Mg2CdSe3 [#9] by HSE06 -> calculated smallest valence-to-conduction band separation at the same k-point 2.84 eV, calculated energy gap including spin-orbit interaction 2.71 eV
Zn2SnS4 [#82] by HSE06 -> calculated smallest valence-to-conduction band separation at the same k-point 2.58 eV, calculated energy gap including spin-orbit interaction 2.56 eV
skippenite (Bi2TeSe2) [#166] by HSE06 -> calculated smallest valence-to-conduction band separation at the same k-point 1.25 eV; vs measured: Bi2TeSe2 (alloy, R-3m): band gap = 0.25 eV (ARPES at 10-80 K)
Ag2GaAlS4 [#82] by HSEsol -> calculated smallest valence-to-conduction band separation at the same k-point 2.64 eV, mass density 4.39 g/cc, ΔE vs. competing phases 1 meV atom⁻¹
AgBC4N4 [#215] by HSE06 -> calculated smallest valence-to-conduction band separation at the same k-point 6.09 eV
GaSbO4 [I41md] by r²SCAN -> calculated smallest valence-to-conduction band separation at the same k-point 1.73 eV
ZnBe2Se3 [#9] by HSE06 -> calculated smallest valence-to-conduction band separation at the same k-point 3.83 eV, calculated energy gap including spin-orbit interaction 3.40 eV
monoclinic AlNbO4 [#12] by HSE06 -> calculated smallest valence-to-conduction band separation at the same k-point 5.37 eV
Ba2CuO2Se [#12] by HSE06 -> calculated smallest valence-to-conduction band separation at the same k-point 1.69 eV
orthorhombic ZnGeN2 [Pna21] by HSE06 -> calculated smallest valence-to-conduction band separation at the same k-point 3.25 eV, calculated energy gap including spin-orbit interaction 3.25 eV; vs measured: band gap = 3.4 eV (vapor-liquid-solid grown, photoluminescence), band gap = 3.2 eV
CuGa3As2Se2 [#115] by r²SCAN -> calculated smallest valence-to-conduction band separation at the same k-point 0.27 eV
Pb2TeSe [R-3m] by HSE06 -> calculated smallest valence-to-conduction band separation at the same k-point 0.94 eV, calculated energy gap including spin-orbit interaction 0.20 eV; vs measured: PbSe0.5Te0.5 (alloy, Fm-3m): band gap = 0.3 eV (300 K, optical gap)